Simulation summary

crystal; symmetry; method; result; experiment
hexagonal ordered CoP0.5Sb0.5; P-6m2; PBEsol; E_form -0.31 eV per atom; -
SbNbO4; Cmmm; PBEsol; mean atomic volume 13.3 Å3/atom; SbNbO4 (Pna21): volume 13.47 Å³/atom (diffraction)